HfMgB$_4$ (P6/mmm, hexagonal)
functional: r2SCAN, from the optical spectrum
plasma energy of the free electrons: 4.89 eV

WTi$_3$Zr$_3$Sb$_2$ (P$\bar{6}$2m, hexagonal)
functional: r2SCAN
remark: the magnetic order is undecided
largest atomic moment: 0.46 μB
magnetisation: 0.00 T
size of the spin polarisation at Fermi level: 0.0 %
lead of parallel spins over the best other order: -4 meV per magnetic atom

orthorhombic SiSe$_2$ (Ibam, orthorhombic)
functional: r2SCAN+rVV10, averaged at 300 K
mean hole mass: 1.49 mₑ

TaThLaO$_6$ (P$\bar{6}$2c, hexagonal)
functional: r2SCAN
remark: without LO-TO splitting
highest zone-center phonon: 766 cm⁻¹

LiBH$_4$ (I$\bar{4}$, tetragonal)
functional: a learned potential, harmonic, on a structure that the potential relaxed and DFT didn't
lowest optical phonon at Γ (negative if imaginary) by a learned potential: 89 cm⁻¹
highest phonon at Γ without the LO shift by a learned potential: 2454 cm⁻¹
lowest phonon among the waves that double the cell (negative if imaginary) by a learned potential: -165 cm⁻¹
most imaginary phonon (negative, or 0 if there is none) by a learned potential: -165 cm⁻¹
top of the phonon spectrum by a learned potential: 2483 cm⁻¹

In$_4$Ba (I4/mmm, tetragonal)
functional: r2SCAN
density: 6.54 g/cm³
energy above competing phases: -53 meV/atom
cohesive energy: 2.84 eV/atom
states at Fermi level: 0.19 per eV per atom

TlAuC$_4$N$_4$ (C2/m, monoclinic)
functional: r2SCAN
remark: without LO-TO splitting
highest zone-center phonon: 2255 cm⁻¹

AlAgO$_2$ (I$\bar{4}$2d, tetragonal)
functional: a calculation of effective masses (r2SCAN on HSE06's structure, without spin-orbit coupling)
hole mass in the lightest direction: 2.11 mₑ
holes' distance to the next band at their edge: 0.21 eV
electrons' least distance to the next band, among the states near their edge: 4.67 eV
least vertical distance from the holes' band to the next, near its edge, in r2SCAN: 0.08 eV

RuPd2Al3 (P-3m1)
functional: r2SCAN
magnetic moment: 0.00 μB per atom

L12 Rh$_3$Sc
functional: r2SCAN
volume: 14.8 Å³ per atom
expt.: volume = 14.93 Å³/atom (diffraction)

MoTaTe$_4$ (Pm, monoclinic)
functional: r2SCAN+rVV10
formation energy: -0.34 eV per atom

Zn$_3$Cd$_{12}$Hg$_2$La$_2$ (C2/m, monoclinic)
functional: PBEsol, quasi-harmonic to first order
mean linear thermal expansion at 300 K by PBEsol: 22.5 10⁻⁶/K
mean Grüneisen parameter at 300 K by PBEsol: 2.41
thermal pressure coefficient at 300 K by PBEsol: 4.69 MPa/K

SrAl2As2 (R-3m)
functional: r2SCAN+rVV10
hole mass in the heaviest direction: 0.50 mₑ
holes' distance to the next band at their edge: 1.61 eV
electrons' least distance to the next band, among the states near their edge: 0.58 eV
holes' least distance to the next band, among the states near their edge: 1.52 eV
mean mass of the heavier carrier: 0.34 mₑ
contrast between the electrons' and the holes' directions: 40.5

T2-Al$_2$MgC$_2$
functional: r2SCAN
electron effective mass: 0.38 electron masses

PbS (Immm, orthorhombic)
functional: G0W0 with spin-orbit coupling
calculated band gap: 1.14 eV
expt.: PbS (Fm-3m): band gap = 0.41 eV (bulk)

AgCaP (P$\bar{6}$2m, hexagonal)
functional: PBEsol, at 300 K with vibrations
volume at 300 K with vibrations by PBEsol: 19.45 Å³ per atom
expt.: volume = 19.93 Å³/atom (diffraction)

NbP$_3$O$_{10}$ (P2$_1$, monoclinic)
functional: r2SCAN
static dielectric constant: 6.3

Cu$_3$KSe$_2$ (P$\bar{3}$m1, trigonal)
functional: r2SCAN, of the electrons alone
birefringence: 0.518
refractive index: 2.438

ordered Na$_{0.5}$Li$_{2.5}$Sb (P$\bar{4}$m2, tetragonal)
functional: r2SCAN
volume: 19.5 Å³ per atom

LiMg4Au5Ge5 (P63mc)
functional: r2SCAN
magnetic moment: 0.00 μB per atom

PdTe (R$\bar{3}$m, rhombohedral)
functional: r2SCAN, from the Fermi surface
mean plasma frequency: 6.48 eV

wurtzite InAs (P6$_3$mc, hexagonal)
functional: r2SCAN+rVV10
density-of-states mass of the electrons: 0.02 mₑ
electron mass in the lightest direction: 0.02 mₑ
electron mass in the heaviest direction: 0.03 mₑ
electrons' distance to the next band at their edge: 0.85 eV
density-of-states mass of the holes: 0.98 mₑ
hole mass in the lightest direction: 0.57 mₑ
expt.: InAs (F-43m): hole mass = 0.41 m_e (298 K); InAs (cubic, F-43m): electron mass = 0.023 m_e

Zn$_3$Ca (P6$_3$/mmc, hexagonal)
functional: r2SCAN
magnetic moment: 0.00 μB per atom

Lu$_2$CaH$_4$O$_2$ (Imm2, orthorhombic)
functional: r2SCAN
volume: 11.8 Å³ per atom

Nb$_3$CP (Cmcm, orthorhombic)
functional: r2SCAN
magnetic moment: 0.00 μB per atom

shandite-type Pb$_2$Ni$_3$Se$_2$
functional: r2SCAN+rVV10
share of sunlight that a flat surface absorbs: 49 %
plasmonic quality −ε1/ε2 at 1064 nm: 0.00
reflectance at 1064 nm: 52 %
transmittance of daylight through a film 10 nm thick: 24 %
contrast of the reflectance between polarisations at 1064 nm: 11 points
ratio of the second-greatest to the greatest of the three principal plasma energies: 1

InCu$_3$Se$_4$ (P$\bar{4}$m2, tetragonal)
functional: PBEsol
formation energy: -0.24 eV per atom

BiPd$_2$Pa$_2$ (P4/mbm, tetragonal)
functional: r2SCAN+rVV10
formation energy: -0.45 eV per atom

Ba$_3$P$_2$O$_8$ (R$\bar{3}$m, rhombohedral)
functional: r2SCAN, of the electrons alone, at long wavelengths
refractive index: 1.764
birefringence: 0.006
expt.: refractive index = 1.514 (at 589 nm, least principal value)

SrAu2SiSe4 (I222)
functional: r2SCAN+rVV10
density: 6.62 g/cm³
energy above competing phases: 48 meV/atom
cohesive energy: 3.92 eV/atom

MgF$_6$ (I4/mmm, tetragonal)
functional: evGW0
calculated band gap: 8.90 eV

LiSc2F7 (P4/mbm)
functional: r2SCAN
shear modulus: 39 GPa
Young's modulus: 104 GPa